Simulation summary

DFT (r2SCAN) gives tetradymite-type Sb2Te2S (R-3m) a ρ of 5.65 g/cm³, an E_hull (compound itself excluded from the hull) of 4 meV atom⁻¹ and a cohesive energy of 2.70 eV atom⁻¹.
DFT (r2SCAN) predicts that rock-salt lanthanum monoantimonide has a net spin moment of 0.00 μB/atom.
Meep, on r2SCAN with the gap of HSE06 predicts that Hf3GeO8 (I-42m) has a wire-grid polarisation extinction ratio for 193 nm light of 0.5 dB and an optical transmission through the wire-grid polarizer (WGP) at 193 nm of 91 %.
DFT-PBEsol predicts that Sc2In3 (P4/m) has a K0 of 71 GPa.
hybrid DFT (HSE06) predicts that BaLaCuTe3 (Pnma) has a HSE06 minimum same-k energy spacing from the lowest conduction band to the next near the conduction band minimum (up to 5 eV) of 0.37 eV and a HSE06 max(m*_DOS,e, m*_DOS,h) of 0.669 m₀.
r2SCAN+rVV10 predicts that Mg2HgZn2Se5 (I-4m2) has a ΔHf of -0.94 eV atom⁻¹.
DFT (r2SCAN) gives monoclinic Al1 Ga3 N4 (Pm, #6) a CBM effective mass of 0.23 m₀.
r2SCAN+U gives Li2MnGeO4 (Pmn21) a ρ of 3.83 g/cm³ and an E_hull (compound itself excluded from the hull) of -29 meV atom⁻¹.
r2SCAN+rVV10 predicts that monoclinic Se5 Sn6 (C2/m, #12) has a K0 of 37 GPa.
Boltzmann equation in the hybrid HSE06 predicts that rhombohedral B2 Ca1 O6 Ti1 (R3̄, #148) (temperature: 300) has a direction-averaged lattice thermal conductivity κ_lat at 300 K from the HSE06 phonon BTE of 8.48 W/mK, a HSE06-BTE phonon thermal conductivity at 300 K, minimised over all directions of 5.90 W/mK, a max-to-min anisotropy ratio of the phonon thermal conductivity at 300 K from HSE06 BTE calculations of 1.66, a HSE06 mean relative line width of the phonon modes at 300 K from the Peierls-Boltzmann equation of 1.58 % and a relative coherence contribution to the lattice thermal conductivity at 300 K (BTE, HSE06) of 4.44 %.
r2SCAN, of the electrons alone, at long wavelengths gives monoclinic Cs1 K1 O3 Ti1 (C2/c, #15) a Δn of 0.200 and a refractive index of 1.817.
r2SCAN+rVV10 gives the (001) surface of Sr2CaSb2 (Ibam) a surface energy per unit area of 0.65 J m⁻².
DFT (r2SCAN) gives orthorhombic As1 Co2 La1 N1 (Cmcm, #63) an atomic volume of 14.6 Å^3/atom.
HSE06+D3 predicts that monoclinic As2 O12 S3 (P2₁/c, #14) has an atomic volume of 13.8 Å^3/atom. In the lab, it shows a volume of 14.04 Å³/atom (diffraction).
DFT (r2SCAN) gives AlB2-type magnesium diboride (P6/mmm, #191) an electrical resistivity due to phonon scattering at 300 K in the direction of highest conductivity, calculated with r²SCAN of 6.28 micro-ohm cm, a r2SCAN electrical resistivity anisotropy ratio (max/min) of 1.04, a Ziman resistivity ρe-ph at T = 77 K (r²SCAN) of 0.08 micro-ohm cm, a r2SCAN relative temperature coefficient of the electron-phonon resistivity, d(ln ρ)/dT, at 300 K of 0.644 % per K, an electron transport lifetime τtr at 300 K (Drude model, r2SCAN) of 15.1 fs and an unscreened plasma frequency ωp from the r²SCAN functional of 7.10 eV. When it is measured, the plasma energy is 6.3 eV (roughly, along c, from the spectral weight below 1.7 eV, at room temperature, by ellipsometry and reflectivity, on a single crystal).
r2SCAN+rVV10 gives Bi6SeO12 (R-3) a ΔHf of -1.18 eV atom⁻¹.
the bands' velocities (r2SCAN, with PBEsol's spin-orbit correction) predicts that orthorhombic Pt1 Si2 Zr2 (Immm, #71) has a ħω_p (r2SCAN, incl. any SOC correction) of 4.10 eV.
an optimally tuned hybrid (PBE-based, with a spin-orbit correction) gives monoclinic Pb4 S6 Si1 (Cc, #9) a calculated lowest direct band gap minus fundamental band gap from the optimally tuned hybrid of 0.23 eV.
r2SCAN+rVV10 gives orthorhombic Ga2 Te2 Y7 (Imm2, #44) an atomic volume of 27.7 Å^3/atom.
DFT (r2SCAN) predicts that orthorhombic O4 V1 Zn2 (Imma, #74) has a ρ of 5.51 g/cm³, an E_hull (compound itself excluded from the hull) of 24 meV atom⁻¹ and a cohesive energy of 4.73 eV atom⁻¹. As measured, O4 V1 Zn2 (Fd-3m) has a density of 5200 kg/m³.
DFT (r2SCAN) gives pyrochlore holmium dititanate a shear modulus of 114 GPa and an elastic modulus of 289 GPa.
strained cells' levels (r2SCAN, without spin-orbit coupling) gives Bi4CdSe7 (P21/m) (temperature: 900, bands: hse06, carriers: electrons, doping: 19) a CBM deformation potential E_def of 3.6 eV.
r2SCAN+rVV10 gives V3WAl2C2 (P3m1) a ρ of 7.11 g/cm³, an E_hull (compound itself excluded from the hull) of 47 meV atom⁻¹, a cohesive energy of 6.22 eV atom⁻¹ and an electronic density of states at the Fermi level N(EF) of 0.53 per eV per atom.
r2SCAN, with independent particles gives full-Heusler ScPd₂Sn a 365 nm k value of the film of 2.23 and a real part of the film's complex refractive index at 365 nm of 2.76.
DFT (r2SCAN) gives PuNi4 (C2/m) a largest atom-resolved magnetic moment of 4.55 μ_B, a magnetization of 0.63 T and a magnitude of the spin polarisation P at the Fermi energy of 67 %.
r2SCAN+rVV10 predicts that the (001) surface of Ca3Ga2O6 (I4/mmm) has a surface energy per unit area of 1.19 J m⁻².
HSE06+D3 gives hexagonal O9 Sb2 Si3 (P6₃/m, #176) a calculated min. direct gap of 5.79 eV, a ρ of 4.21 g/cm³ and an E_hull (compound itself excluded from the hull) of -6 meV atom⁻¹.
DFT (r2SCAN) predicts that orthorhombic Fe3 Ni1 (111) (Cmmm, #65) has a surface energy per unit area of 2.55 J m⁻².
r2SCAN+U predicts that YMg30NiO32 (P4/mmm) has a r2SCAN+U BTE phonon MFP at 50% thermal conductivity accumulation at 300 K of 339.5 nm and a 4-phonon to total scattering rate ratio τ_4ph⁻¹/τ_tot⁻¹ for heat-carrying modes (phonon BTE, r2SCAN+U, 300 K) of 3.4 %.
DFT (r2SCAN) predicts that the (001) surface of Sc4NiAu3 (P4/mmm) (no spin) has a surface energy per unit area of 1.51 J m⁻².
r2SCAN+rVV10 predicts that the (101) surface of PrPd2Sn4 (Cmcm) has a surface energy per unit area of 1.16 J m⁻².
hybrid DFT (HSE06) gives monoclinic caesium tetraiodomercurate (P2₁/m, #11) a calculated min. direct gap of 2.82 eV and a calculated band gap with SOC of 2.61 eV.